HfTe5 (Cmcm): theory against experiment

Volume: calculated: SevenNet-0+D3(BJ) (machine-learned potential) 31.47 Å³/atom; PET-OMAD-S+D3(BJ) (machine-learned potential) 29.32 Å³/atom; r2SCAN+D3(BJ) 33.46 Å³/atom; PBE+D3(BJ) 31.71 Å³/atom; rVV10 34.61 Å³/atom; r2SCAN 35.35 Å³/atom; vdW-DF-cx 32.48 Å³/atom; MACE-MPA-0+D3(BJ) (machine-learned potential) 32.44 Å³/atom; vdW-DF3-opt2 33.02 Å³/atom; LDA 31.69 Å³/atom; SCAN+rVV10 33.17 Å³/atom; r2SCAN+rVV10 33.63 Å³/atom; r2SCAN+D4 34.13 Å³/atom; rev-vdW-DF2 33.31 Å³/atom | expt.: 32.95 Å³/atom (diffraction)